Computed values

compound  symmetry  system  experiment  theory  result
LuNi2Si2  I4/mmm  -3% biaxial strain in the (001) plane, other dimensions held  -  PET-MAD-S 1.6 (machine-learned potential)  lowest ω<sub>opt</sub>(Γ) (< 0 if imaginary) 144.8 cm⁻¹
WMoSe<sub>4</sub> (tungsten molybdenum selenide)  P2<sub>1</sub>/m  -  Mo0.5W0.5Se2 (monolayer, P63/mmc): optical gap 1.57 eV (monolayer, 300 K, photoluminescence)  r2SCAN meta-GGA  computed E<sub>gap</sub> 0.00 eV
In<sub>2</sub>Ga<sub>2</sub>AlAs<sub>5</sub> (indium gallium aluminum arsenide)  Cm  +1.5% axial strain along [001] at fixed cross-section  -  GFN1-xTB (tight binding)  uniaxial stress σ (positive in tension) 1.155 GPa
InAlPAs  R3m  +2.25% shear strain between [1-100] and [0001]  -  DFT (PBEsol)  computed E<sub>gap</sub> 0.55 eV